Relaxed structures from a DFT study of Pd on Ti's site in BaTiO3 (R3m)

They can include metastable forms and reference structures, such as a clean host or a free molecule. Learned potentials proposed many of the starting structures, and made any amorphous part.

A periodic cell (Ba26O78PdTi25, charge +2), relaxed in r2SCAN:
130
Lattice="-2.8399 11.4772 -4.6628 -8.5196 -1.6396 -9.3255 -5.6797 6.5584 9.3255" pbc="T T T"
Ba -11.366 9.809 -13.912
O -9.934 9.008 -11.593
O -9.93 4.104 -11.533
Pd -11.358 9.838 -10.424
Ba -8.529 8.205 -9.315
O -9.969 5.757 -9.218
O -11.366 8.18 -9.228
O -12.798 10.664 -9.202
O -9.898 10.659 -9.208
O -7.108 10.664 -9.203
O -8.602 3.192 -9.073
Ti -8.409 1.513 -8.237
Ti -11.366 6.548 -8.248
Ti -8.462 11.471 -8.182
Ba -8.516 4.921 -6.956
O -11.344 4.955 -6.953
Ba -5.693 9.822 -6.963
O -8.498 0.001 -6.928
O -7.132 2.451 -6.87
O -5.696 4.884 -6.887
O -12.826 7.406 -6.872
O -9.911 7.402 -6.886
O -7.116 7.382 -6.891
Ba -11.33 9.822 -6.948
O -8.508 9.817 -6.881
O -12.772 12.321 -6.927
O -9.964 12.306 -6.854
O -10.267 2.189 -6.27
Ti -5.699 3.278 -5.895
Ti -8.513 8.179 -5.897
Ti -11.354 13.127 -5.884
Ti -11.649 3.517 -5.846
O -11.046 1.79 -5.026
Ba -5.676 6.556 -4.656
Ba -8.407 1.594 -4.557
O -7.129 4.112 -4.567
O -4.238 4.12 -4.56
Ba -11.354 6.625 -4.62
O -8.498 6.573 -4.56
O -9.97 9.05 -4.55
O -7.049 9.035 -4.557
O -4.257 9.008 -4.602
O -5.684 11.432 -4.581
Ba -14.195 11.489 -4.618
Ba -8.523 11.471 -4.635
O -15.589 13.936 -4.594
O -12.814 13.957 -4.554
O -9.925 13.953 -4.556
O -5.66 1.603 -4.533
O -9.941 4.235 -4.546
O -12.772 9.048 -4.55
O -11.383 11.46 -4.545
Ti -8.536 4.934 -3.588
Ti -2.839 4.938 -3.579
Ti -11.366 9.847 -3.557
Ti -5.672 9.823 -3.56
Ti -14.212 14.773 -3.577
Ba -11.338 3.294 -2.312
Ba -5.685 3.288 -2.323
Ba -14.213 8.221 -2.291
Ba -8.512 8.21 -2.323
Ba -2.842 8.228 -2.325
O -4.262 10.646 -2.264
Ba -5.693 13.011 -2.31
Ba -11.367 13.117 -2.319
O -4.237 0.817 -2.232
O -8.526 3.248 -2.223
O -2.841 3.219 -2.208
O -4.27 5.748 -2.228
O -12.753 5.754 -2.237
O -9.944 5.769 -2.224
O -7.064 5.762 -2.231
O -11.359 8.177 -2.227
O -5.672 8.167 -2.243
O -12.825 10.656 -2.181
O -9.929 10.683 -2.217
O -7.142 10.655 -2.226
O -14.201 13.07 -2.222
O -8.517 13.098 -2.218
O -12.76 15.588 -2.226
Ti -11.343 6.548 -1.265
Ti -5.683 6.55 -1.259
Ti -2.865 1.662 -1.175
Ti -14.221 11.5 -1.232
Ti -8.535 11.477 -1.238
Ba -8.521 4.926 0.003
Ba -2.858 4.909 -0.007
Ba -5.688 9.812 -0.005
Ba -11.371 9.851 0.017
Ba -8.56 14.731 0.015
O -4.276 2.464 0.103
O -1.423 2.459 0.146
O -11.351 4.893 0.079
O -5.698 4.887 0.084
O -12.78 7.378 0.07
O -9.935 7.402 0.111
O -7.144 7.408 0.103
O -4.241 7.399 0.11
O -8.533 9.828 0.118
O -12.775 12.305 0.118
O -9.97 12.309 0.11
O -7.045 12.355 0.11
O -11.355 14.731 0.106
Ti -5.7 3.297 1.093
Ti -8.559 8.204 1.079
Ti -11.378 13.11 1.085
Ti -5.681 12.911 1.291
Ba -5.79 6.597 2.303
O -7.043 13.993 2.318
O -7.14 4.115 2.434
O -4.335 4.228 2.41
Ba -11.361 6.527 2.379
O -8.534 6.536 2.45
O -9.992 9.031 2.439
Ba -8.552 11.466 2.351
O -5.692 11.488 2.419
O -9.881 13.951 2.427
O -8.511 16.383 2.422
O -7.084 9.06 2.462
Ti -8.543 4.909 3.418
Ti -8.53 14.78 3.432
Ti -5.693 9.724 3.517
Ba -8.555 8.213 4.687
O -8.49 13.088 4.739
O -7.06 5.776 4.791
O -4.297 5.758 4.782
O -5.688 8.203 4.761
O -7.121 10.675 4.779
Ti -5.791 6.584 5.873
O -7.089 7.378 7.091

A periodic cell (Ba26O78PdTi25, charge -4), relaxed in r2SCAN with forces of up to 0.11 eV/Å left:
130
Lattice="-2.8399 11.4772 -4.6628 -8.5196 -1.6396 -9.3255 -5.6797 6.5584 9.3255" pbc="T T T"
Ba -11.353 9.821 -13.931
O -9.725 8.888 -11.706
O -9.935 4.103 -11.597
Pd -11.367 9.824 -10.605
O -8.501 3.324 -9.307
O -9.949 5.701 -9.267
Ba -8.572 8.205 -9.347
O -7.068 10.663 -9.259
O -11.382 8.037 -9.083
O -12.912 10.697 -9.104
O -9.815 10.72 -9.098
Ti -8.517 1.6 -8.246
Ti -11.342 6.484 -8.209
Ti -8.48 11.505 -8.216
O -8.49 0.254 -7.043
Ba -8.514 4.906 -7.002
Ba -11.351 9.824 -7.038
Ba -5.679 9.822 -7
O -9.976 2.509 -6.948
O -7.05 2.524 -6.949
O -11.382 4.868 -6.873
O -5.668 4.91 -6.919
O -9.91 7.331 -6.888
O -7.115 7.361 -6.934
O -8.487 9.793 -6.903
O -12.773 12.315 -6.905
O -9.928 12.325 -6.89
Ti -11.355 3.237 -5.899
Ti -5.684 3.259 -5.908
Ti -8.49 8.207 -5.894
Ti -11.395 13.116 -5.898
Ba -8.514 1.567 -4.683
Ba -11.348 6.545 -4.663
Ba -5.684 6.542 -4.669
Ba -14.201 11.469 -4.659
Ba -8.528 11.463 -4.674
O -5.648 1.652 -4.606
O -9.911 4.073 -4.578
O -7.112 4.086 -4.591
O -4.233 4.121 -4.587
O -8.51 6.485 -4.578
O -12.772 9.008 -4.586
O -9.975 9.005 -4.596
O -7.157 8.953 -4.622
O -4.291 8.98 -4.64
O -11.351 11.42 -4.596
O -5.71 11.446 -4.64
O -15.595 13.91 -4.642
O -12.711 13.897 -4.627
O -9.897 13.936 -4.566
Ti -8.514 4.892 -3.569
Ti -2.837 4.918 -3.566
Ti -11.363 9.824 -3.575
Ti -5.657 9.838 -3.584
Ti -14.227 14.74 -3.565
O -4.497 10.505 -2.372
O -8.511 3.242 -2.267
Ba -11.36 3.272 -2.328
Ba -5.681 3.269 -2.328
O -2.848 3.252 -2.261
O -9.948 5.734 -2.27
O -11.338 8.149 -2.271
O -5.722 8.101 -2.273
Ba -14.19 8.187 -2.333
Ba -8.524 8.176 -2.349
Ba -2.832 8.245 -2.313
O -12.79 10.631 -2.277
O -7.191 10.64 -2.281
O -9.95 10.654 -2.254
O -14.158 13.048 -2.292
Ba -11.373 13.1 -2.34
Ba -5.622 13.062 -2.323
O -12.698 15.573 -2.278
O -4.222 0.845 -2.238
O -12.758 5.732 -2.244
O -7.083 5.703 -2.239
O -4.277 5.734 -2.249
O -8.521 13.076 -2.249
Ti -2.822 1.629 -1.23
Ti -11.368 6.532 -1.235
Ti -5.662 6.55 -1.241
Ti -14.204 11.433 -1.229
Ti -8.518 11.463 -1.248
O -1.417 2.478 0.023
O -11.319 4.893 0.019
Ba -8.519 4.898 -0.007
Ba -2.837 4.897 -0.008
O -12.761 7.394 0.014
Ba -11.364 9.826 -0.016
Ba -5.633 9.839 -0.025
Ba -8.541 14.74 -0.005
O -4.263 2.456 0.102
O -5.679 4.863 0.089
O -4.27 7.322 0.074
O -9.916 7.377 0.09
O -7.125 7.377 0.085
O -8.519 9.797 0.082
O -12.762 12.313 0.065
O -9.983 12.293 0.072
O -7.137 12.289 0.065
O -11.365 14.73 0.074
O -5.709 14.749 0.07
Ti -5.678 3.263 1.098
Ti -8.519 8.184 1.087
Ti -11.375 13.103 1.091
Ti -5.736 13.127 1.1
Ba -11.41 6.511 2.342
Ba -5.683 6.536 2.33
Ba -8.535 11.466 2.329
O -7.094 4.102 2.425
O -4.238 4.081 2.42
O -8.515 6.528 2.41
O -9.954 9.019 2.407
O -7.093 9.01 2.419
O -5.722 11.429 2.442
O -9.921 13.938 2.389
O -7.15 13.93 2.423
O -8.524 16.374 2.417
O -4.317 8.987 2.452
Ti -8.538 4.906 3.425
Ti -5.678 9.826 3.421
Ti -8.534 14.754 3.432
Ba -8.514 8.191 4.659
O -8.529 13.093 4.75
O -7.063 5.741 4.752
O -4.289 5.743 4.757
O -5.694 8.162 4.765
O -7.134 10.656 4.757
Ti -5.682 6.542 5.764
O -7.11 7.375 7.084

A periodic cell (Ba26O78PdTi25, charge -3, atomic moments summing to 1.1 μB), relaxed in r2SCAN with forces of up to 0.14 eV/Å left:
130
Lattice="-2.8399 11.4772 -4.6628 -8.5196 -1.6396 -9.3255 -5.6797 6.5584 9.3255" pbc="T T T"
Ba -11.352 9.834 -13.928
O -9.691 8.879 -11.714
O -9.938 4.108 -11.58
Pd -11.377 9.839 -10.498
Ba -8.556 8.206 -9.351
O -8.516 3.307 -9.279
O -9.964 5.724 -9.246
O -11.386 8.065 -9.156
O -9.829 10.732 -9.161
O -7.085 10.673 -9.246
O -12.955 10.723 -9.039
Ti -8.52 1.59 -8.222
Ti -11.351 6.524 -8.204
Ti -8.51 11.508 -8.203
O -8.527 0.166 -7.047
Ba -8.526 4.916 -6.998
Ba -11.37 9.84 -7.021
Ba -5.692 9.837 -6.993
O -9.981 2.499 -6.919
O -7.071 2.503 -6.923
O -11.384 4.884 -6.879
O -5.687 4.903 -6.904
O -9.93 7.362 -6.896
O -7.131 7.376 -6.927
O -8.511 9.806 -6.91
O -12.787 12.337 -6.882
O -9.938 12.314 -6.899
Ti -11.367 3.254 -5.893
Ti -5.694 3.263 -5.9
Ti -8.494 8.216 -5.889
Ti -11.409 13.132 -5.886
Ba -8.534 1.583 -4.664
Ba -11.359 6.556 -4.662
Ba -5.699 6.553 -4.663
Ba -8.532 11.472 -4.664
O -5.662 1.653 -4.589
O -9.92 4.09 -4.571
O -7.124 4.094 -4.582
O -4.245 4.127 -4.569
O -8.524 6.499 -4.577
O -12.774 9.018 -4.577
O -9.978 9.012 -4.586
O -7.153 8.976 -4.617
O -4.3 8.997 -4.619
O -11.355 11.422 -4.587
Ba -14.208 11.476 -4.645
O -5.716 11.451 -4.62
O -15.593 13.918 -4.638
O -12.694 13.902 -4.618
O -9.89 13.946 -4.562
Ti -8.523 4.902 -3.571
Ti -2.846 4.923 -3.561
Ti -11.365 9.829 -3.57
Ti -5.656 9.857 -3.557
Ti -14.224 14.752 -3.578
O -4.432 10.563 -2.383
Ba -11.368 3.288 -2.326
O -8.513 3.253 -2.26
Ba -5.691 3.273 -2.322
O -9.954 5.746 -2.263
O -5.712 8.133 -2.257
Ba -14.2 8.196 -2.32
O -11.347 8.156 -2.261
Ba -8.526 8.187 -2.34
Ba -2.826 8.246 -2.309
O -12.795 10.634 -2.26
O -7.178 10.654 -2.26
O -14.155 13.032 -2.278
Ba -11.369 13.105 -2.337
Ba -5.648 13.082 -2.306
O -12.684 15.581 -2.272
O -4.229 0.851 -2.237
O -2.858 3.261 -2.244
O -12.763 5.744 -2.236
O -7.08 5.726 -2.235
O -4.283 5.751 -2.236
O -9.946 10.66 -2.244
O -8.527 13.084 -2.238
Ti -2.833 1.643 -1.225
Ti -11.366 6.542 -1.237
Ti -5.669 6.562 -1.235
Ti -14.204 11.435 -1.224
Ti -8.527 11.476 -1.237
O -1.42 2.487 0.044
O -11.314 4.895 0.018
Ba -8.511 4.912 0.001
Ba -2.838 4.915 0.006
O -12.779 7.399 0.04
Ba -11.372 9.829 -0.006
Ba -5.659 9.858 -0.008
Ba -8.553 14.756 0.003
O -4.265 2.465 0.114
O -5.678 4.88 0.098
O -9.92 7.385 0.095
O -7.129 7.391 0.095
O -4.271 7.351 0.089
O -8.529 9.807 0.093
O -12.769 12.316 0.08
O -9.994 12.301 0.083
O -7.16 12.304 0.081
O -11.372 14.733 0.084
O -5.729 14.772 0.085
Ti -5.683 3.276 1.1
Ti -8.524 8.194 1.094
Ti -11.38 13.112 1.092
Ti -5.778 13.156 1.127
Ba -11.397 6.518 2.341
Ba -5.689 6.555 2.34
Ba -8.555 11.472 2.344
O -7.093 4.114 2.435
O -4.24 4.098 2.43
O -8.519 6.54 2.421
O -9.968 9.027 2.419
O -7.1 9.023 2.429
O -4.317 9.017 2.443
O -9.939 13.944 2.405
O -7.167 13.942 2.445
O -8.535 16.38 2.429
O -5.746 11.444 2.47
Ti -8.537 4.921 3.425
Ti -5.694 9.841 3.43
Ti -8.552 14.767 3.44
Ba -8.526 8.2 4.67
O -7.072 5.754 4.767
O -4.298 5.761 4.765
O -5.697 8.174 4.774
O -7.14 10.664 4.773
O -8.539 13.1 4.767
Ti -5.69 6.557 5.764
O -7.118 7.388 7.101

A periodic cell (Ba26O78PdTi25, charge -1, atomic moments summing to 1 μB), relaxed in r2SCAN with forces of up to 0.15 eV/Å left:
130
Lattice="-2.8399 11.4772 -4.6628 -8.5196 -1.6396 -9.3255 -5.6797 6.5584 9.3255" pbc="T T T"
Ba -11.355 9.844 -13.935
O -9.923 4.112 -11.571
O -9.902 9.001 -11.631
Pd -11.358 9.847 -10.45
O -8.512 3.299 -9.26
Ba -8.544 8.195 -9.328
O -9.96 5.72 -9.22
O -12.824 10.689 -9.223
O -9.9 10.684 -9.23
O -7.12 10.675 -9.226
O -14.204 13.102 -9.227
O -11.368 8.071 -9.13
Ti -8.516 1.606 -8.242
Ti -11.364 6.495 -8.206
Ti -8.493 11.496 -8.22
O -8.518 0.18 -7.034
Ba -8.512 4.914 -6.992
Ba -11.357 9.827 -6.99
Ba -5.679 9.838 -6.981
O -9.983 2.515 -6.911
O -7.054 2.522 -6.915
O -11.377 4.899 -6.872
O -5.667 4.916 -6.893
O -12.818 7.374 -6.867
O -9.899 7.374 -6.865
O -7.114 7.396 -6.893
O -8.521 9.812 -6.899
O -12.756 12.311 -6.898
O -9.963 12.31 -6.898
Ti -11.362 3.267 -5.902
Ti -5.675 3.29 -5.912
Ti -8.51 8.198 -5.9
Ti -11.364 13.118 -5.902
Ba -8.515 1.634 -4.677
Ba -5.675 6.568 -4.654
Ba -8.514 11.472 -4.657
O -5.677 1.622 -4.568
O -9.91 4.112 -4.559
O -7.118 4.113 -4.563
O -4.234 4.126 -4.566
O -8.506 6.534 -4.556
Ba -11.354 6.557 -4.646
O -12.751 9.034 -4.569
O -9.956 9.035 -4.566
O -7.065 9.036 -4.557
O -4.275 9.023 -4.584
Ba -14.194 11.487 -4.649
O -11.354 11.45 -4.57
O -5.69 11.46 -4.586
O -15.592 13.939 -4.588
O -9.915 13.945 -4.561
O -12.8 13.951 -4.564
Ti -8.515 4.92 -3.57
Ti -2.836 4.928 -3.576
Ti -11.358 9.835 -3.572
Ti -5.649 9.855 -3.559
Ti -14.227 14.768 -3.551
O -4.254 0.829 -2.255
Ba -11.352 3.287 -2.314
Ba -5.68 3.281 -2.327
O -2.855 3.252 -2.25
Ba -14.194 8.206 -2.327
O -11.343 8.176 -2.253
Ba -8.511 8.198 -2.327
Ba -2.831 8.231 -2.306
O -4.286 10.646 -2.299
Ba -11.371 13.117 -2.33
Ba -5.648 13.106 -2.326
O -8.516 3.252 -2.232
O -7.074 5.744 -2.226
O -12.755 5.756 -2.235
O -9.955 5.756 -2.238
O -4.281 5.752 -2.233
O -5.679 8.163 -2.229
O -12.794 10.668 -2.245
O -9.914 10.675 -2.233
O -7.128 10.674 -2.231
O -14.194 13.081 -2.231
O -8.518 13.092 -2.231
O -12.747 15.594 -2.232
Ti -2.825 1.645 -1.243
Ti -11.365 6.562 -1.241
Ti -5.67 6.557 -1.239
Ti -14.206 11.447 -1.228
Ti -8.517 11.478 -1.244
O -1.42 2.496 0.036
Ba -8.524 4.915 0.007
Ba -2.835 4.908 0.001
O -12.78 7.418 0.041
Ba -11.363 9.844 -0.003
Ba -5.659 9.838 0.002
Ba -8.528 14.76 0.006
O -4.285 2.467 0.098
O -11.347 4.901 0.078
O -5.685 4.881 0.101
O -4.256 7.349 0.108
O -9.915 7.399 0.101
O -7.125 7.394 0.104
O -8.516 9.818 0.1
O -12.75 12.326 0.099
O -9.963 12.318 0.097
O -7.08 12.316 0.1
O -11.363 14.741 0.1
Ti -5.678 3.273 1.089
Ti -8.522 8.201 1.088
Ti -11.36 13.12 1.087
Ti -5.702 13.13 1.106
Ba -11.389 6.553 2.337
Ba -5.692 6.551 2.346
Ba -8.52 11.485 2.339
O -7.124 4.113 2.435
O -4.243 4.11 2.434
O -8.523 6.537 2.433
O -9.956 9.04 2.429
O -7.08 9.036 2.433
O -5.678 11.455 2.429
O -7.11 13.946 2.413
O -9.904 13.959 2.424
O -8.514 16.377 2.436
Ti -8.527 4.917 3.42
Ti -5.68 9.836 3.421
Ti -8.518 14.767 3.427
Ba -8.518 8.207 4.666
O -7.077 5.757 4.769
O -4.289 5.755 4.773
O -5.688 8.178 4.773
O -7.122 10.679 4.761
O -8.517 13.102 4.761
Ti -5.679 6.559 5.757
O -7.128 7.39 7.092

A periodic cell (Ba26O78PdTi25, charge +1, atomic moments summing to 0.9 μB), relaxed in r2SCAN:
130
Lattice="-2.8399 11.4772 -4.6628 -8.5196 -1.6396 -9.3255 -5.6797 6.5584 9.3255" pbc="T T T"
Ba -11.361 9.822 -13.919
O -9.938 8.999 -11.586
O -9.922 4.097 -11.547
Pd -11.363 9.822 -10.425
Ba -8.538 8.184 -9.314
O -8.524 3.225 -9.213
O -9.969 5.732 -9.212
O -11.365 8.15 -9.219
O -12.814 10.665 -9.219
O -9.914 10.66 -9.218
O -7.126 10.659 -9.213
O -14.207 13.091 -9.226
Ti -8.516 1.611 -8.224
Ti -11.365 6.491 -8.198
Ti -8.488 11.478 -8.207
Ba -8.519 4.901 -6.977
Ba -11.362 9.82 -6.973
Ba -5.678 9.817 -6.973
O -8.525 -0.005 -6.922
O -9.976 2.475 -6.885
O -7.081 2.466 -6.889
O -11.367 4.912 -6.91
O -5.684 4.881 -6.886
O -12.807 7.382 -6.884
O -9.919 7.38 -6.885
O -7.125 7.379 -6.882
O -8.523 9.798 -6.886
O -12.76 12.3 -6.889
O -9.967 12.296 -6.885
Ti -11.363 3.243 -5.888
Ti -5.68 3.261 -5.898
Ti -8.521 8.179 -5.9
Ti -11.358 13.098 -5.901
Ba -8.522 1.618 -4.652
O -5.681 1.604 -4.554
O -9.919 4.104 -4.561
O -7.127 4.098 -4.554
O -4.237 4.107 -4.555
Ba -11.363 6.543 -4.642
O -8.518 6.521 -4.555
Ba -5.679 6.548 -4.646
O -12.757 9.019 -4.556
O -9.965 9.019 -4.554
O -4.281 9.008 -4.571
O -11.365 11.439 -4.555
O -5.696 11.44 -4.575
Ba -14.199 11.464 -4.645
Ba -8.521 11.458 -4.643
O -15.594 13.924 -4.573
O -9.923 13.935 -4.554
O -7.065 9.024 -4.548
O -12.817 13.943 -4.548
Ti -8.519 4.904 -3.568
Ti -2.838 4.91 -3.564
Ti -11.362 9.817 -3.564
Ti -5.668 9.827 -3.556
Ti -14.209 14.747 -3.56
Ba -11.359 3.274 -2.314
Ba -5.68 3.271 -2.317
Ba -14.202 8.182 -2.313
Ba -8.52 8.184 -2.317
Ba -2.842 8.215 -2.301
O -4.271 10.641 -2.262
Ba -11.365 13.101 -2.316
Ba -5.659 13.085 -2.31
O -4.258 0.812 -2.247
O -8.523 3.239 -2.223
O -2.85 3.232 -2.227
O -12.761 5.74 -2.222
O -9.964 5.743 -2.227
O -7.078 5.736 -2.223
O -4.284 5.741 -2.221
O -11.36 8.16 -2.23
O -5.685 8.154 -2.225
O -12.809 10.654 -2.219
O -9.921 10.659 -2.222
O -7.133 10.657 -2.223
O -14.2 13.069 -2.224
O -8.524 13.079 -2.222
O -12.756 15.575 -2.223
Ti -2.831 1.617 -1.228
Ti -11.364 6.539 -1.233
Ti -5.679 6.542 -1.237
Ti -14.204 11.46 -1.235
Ti -8.522 11.458 -1.236
Ba -8.524 4.905 0.015
Ba -2.843 4.893 0.014
Ba -11.365 9.822 0.016
Ba -5.67 9.825 0.011
Ba -8.53 14.746 0.013
O -4.291 2.452 0.108
O -1.41 2.463 0.092
O -11.353 4.882 0.094
O -5.684 4.873 0.109
O -12.801 7.385 0.097
O -9.92 7.381 0.11
O -7.128 7.38 0.111
O -4.241 7.374 0.112
O -8.522 9.802 0.109
O -12.763 12.296 0.111
O -9.97 12.297 0.11
O -7.079 12.303 0.111
O -11.368 14.716 0.108
Ti -5.683 3.256 1.095
Ti -8.525 8.181 1.096
Ti -11.363 13.098 1.095
Ti -5.714 13.116 1.122
O -7.128 4.099 2.443
O -4.236 4.108 2.441
Ba -11.389 6.528 2.355
O -8.525 6.519 2.441
Ba -5.689 6.541 2.351
O -9.968 9.02 2.443
O -7.079 9.021 2.442
O -5.682 11.442 2.435
Ba -8.525 11.461 2.35
O -9.907 13.935 2.435
O -7.108 13.929 2.414
O -8.516 16.353 2.441
Ti -8.525 4.899 3.427
Ti -5.682 9.822 3.427
Ti -8.521 14.748 3.439
Ba -8.516 8.19 4.676
O -7.079 5.739 4.777
O -4.286 5.745 4.77
O -5.685 8.159 4.774
O -7.124 10.662 4.774
O -8.515 13.083 4.768
Ti -5.68 6.543 5.764
O -7.132 7.373 7.105

A periodic cell (Ba12O36PdTi11, charge +2), relaxed in HSE06 with forces of up to 0.11 eV/Å left:
60
Lattice="-5.6797 6.5584 -4.6628 2.8399 8.198 4.6628 5.6797 6.5584 -4.6628" pbc="T T T"
Ba -0.039 13.082 -9.26
Ba -0.012 9.865 -6.987
O -2.829 9.772 -6.91
O 2.863 9.764 -6.882
O -1.374 12.299 -6.921
O 1.448 12.264 -6.923
O 0.05 14.748 -6.948
O 1.411 17.201 -6.875
Pd 0.009 13.11 -5.784
Ba 0.012 6.608 -4.657
Ba -2.81 11.439 -4.706
Ba 2.84 11.438 -4.698
O -2.843 6.494 -4.566
O 2.872 6.536 -4.601
O -4.244 9.003 -4.633
O -1.378 9.029 -4.553
O 1.392 9.04 -4.56
O -0.013 11.449 -4.593
O -1.426 13.932 -4.581
O 1.484 13.951 -4.567
O 4.241 13.974 -4.551
Ba 0.086 16.329 -4.598
O 2.861 16.389 -4.59
O 4.311 9.028 -4.54
Ti 5.804 9.691 -3.654
Ti 0.008 9.797 -3.613
Ti 2.884 14.715 -3.589
Ba -0.076 13.132 -2.357
Ba -2.831 8.142 -2.343
Ba 2.859 8.083 -2.339
O 1.325 10.795 -2.259
O 2.871 13.125 -2.293
Ba 5.665 13.077 -2.308
O -1.393 15.586 -2.287
O 4.321 15.583 -2.256
O -1.36 5.758 -2.2
O 1.378 5.75 -2.176
O 0.011 8.183 -2.238
O -1.518 10.685 -2.224
O 1.406 15.577 -2.229
O 3.88 10.357 -1.559
Ti 0 6.548 -1.276
Ti 0.012 16.374 -1.32
Ti 5.698 16.382 -1.291
Ti -2.879 11.314 -1.205
Ti 2.516 11.686 -1.216
O 3.126 9.998 -0.348
Ba -0.027 9.811 -0.009
O 1.488 7.441 0.126
O -1.389 12.313 0.096
O 1.384 12.299 0.11
O 7.062 12.301 0.062
O 4.287 12.432 0.129
O -0.038 4.836 0.221
Ti 5.68 13.104 1.026
Ti -0.127 13.165 1.101
Ti 2.812 7.965 1.258
O 1.473 9.055 2.329
Ba 2.854 11.494 2.31
O 2.82 6.56 2.379

A periodic cell (Ba12O36PdTi11, charge +1, net moment 1 μB), relaxed in HSE06 with forces of up to 0.19 eV/Å left:
60
Lattice="-5.6797 6.5584 -4.6628 2.8399 8.198 4.6628 5.6797 6.5584 -4.6628" pbc="T T T"
Ba -0.007 9.862 -6.984
O -2.861 9.783 -6.88
O 2.846 9.769 -6.881
O -1.405 12.298 -6.913
O 1.395 12.282 -6.904
O -0.002 14.676 -6.86
O 1.428 17.218 -6.892
Pd 0 13.082 -5.756
Ba -2.8 11.465 -4.691
Ba 2.785 11.47 -4.69
Ba 2.834 21.269 -4.656
O -2.84 6.512 -4.561
O 2.833 6.515 -4.573
O 1.369 9.02 -4.561
O -0.011 11.476 -4.596
O -1.449 13.944 -4.556
O 1.446 13.943 -4.555
O 4.223 13.966 -4.565
O 2.835 16.346 -4.558
Ba 0.005 16.405 -4.625
O -1.387 9.02 -4.543
O 4.292 9.039 -4.547
Ti 5.66 9.919 -3.652
Ti 2.881 14.772 -3.601
Ti -0.016 9.693 -3.54
Ba -2.853 8.16 -2.334
O -0.007 8.208 -2.271
Ba 2.836 8.155 -2.345
Ba -0.003 13.092 -2.342
Ba 5.677 13.117 -2.331
O -1.378 5.763 -2.223
O 1.364 5.773 -2.224
O 4.251 10.634 -2.222
O -1.462 10.665 -2.241
O 1.464 10.658 -2.229
O 2.854 13.043 -2.224
O -2.853 13.063 -2.22
O -1.391 15.578 -2.208
O 1.378 15.584 -2.224
O 4.28 15.57 -2.247
Ti -0.01 6.508 -1.283
Ti 2.841 11.443 -1.3
Ti -2.849 11.458 -1.297
Ti 0 16.35 -1.281
Ti 5.677 16.374 -1.28
Ba -0.004 9.836 -0.013
Ba 2.838 14.707 -0.034
O -0.008 4.92 0.068
O 1.453 7.402 0.108
O 2.844 9.789 0.113
O -1.383 12.295 0.097
O 1.371 12.307 0.111
O 4.311 12.304 0.118
O 7.057 12.293 0.102
O 1.348 2.471 0.157
Ti -0.012 13.094 1.035
Ti 2.798 8.199 1.067
Ti 5.691 13.091 1.05
Ba 2.839 11.448 2.3
O 1.393 9.015 2.423

A periodic cell (Ba12O36PdTi11), relaxed in HSE06 with forces of up to 0.11 eV/Å left:
60
Lattice="-5.6797 6.5584 -4.6628 2.8399 8.198 4.6628 5.6797 6.5584 -4.6628" pbc="T T T"
Ba -0.002 13.1 -9.265
Ba -0.002 9.87 -6.989
O -2.841 9.789 -6.888
O 2.842 9.764 -6.877
O -1.401 12.292 -6.915
O 1.411 12.285 -6.912
O 0.002 14.742 -6.919
O 1.456 17.231 -6.891
Pd 0.002 13.103 -5.771
Ba -2.818 11.463 -4.686
Ba 2.82 11.465 -4.677
Ba 0.002 16.369 -4.689
O -2.833 6.512 -4.56
O 2.833 6.508 -4.568
O 1.385 9.009 -4.555
O 4.29 9.029 -4.571
O 0.005 11.431 -4.561
O -1.445 13.946 -4.562
O 1.451 13.943 -4.558
O 1.384 18.853 -4.566
O -1.377 9.018 -4.543
O 4.225 13.959 -4.546
O 2.842 16.345 -4.546
Ti -0.003 9.747 -3.574
Ti 5.681 9.807 -3.61
Ti 2.872 14.77 -3.59
Ba -2.88 8.165 -2.334
Ba 2.882 8.156 -2.332
Ba 0.001 13.096 -2.341
Ba 5.678 13.091 -2.339
O -1.379 5.754 -2.213
O 1.372 5.76 -2.215
O 0 8.18 -2.24
O -1.455 10.668 -2.226
O 1.459 10.661 -2.215
O 4.222 10.672 -2.223
O -2.836 13.074 -2.224
O 2.837 13.066 -2.212
O -1.383 15.582 -2.217
O 1.388 15.587 -2.225
O 4.284 15.569 -2.24
Ti -0.005 6.514 -1.276
Ti -2.84 11.468 -1.293
Ti 2.837 11.455 -1.288
Ti -0.002 16.371 -1.291
Ti 5.682 16.376 -1.273
Ba -0.002 9.835 -0.019
Ba 2.841 14.723 -0.015
O 1.384 2.486 0.1
O -0.005 4.882 0.105
O 1.458 7.396 0.121
O 2.842 9.788 0.123
O -1.383 12.298 0.102
O 1.372 12.309 0.125
O 4.309 12.306 0.122
Ti 2.804 8.195 1.081
Ti -0.021 13.111 1.051
Ti 5.699 13.089 1.052
Ba 2.841 11.46 2.322
O 1.396 9.012 2.422
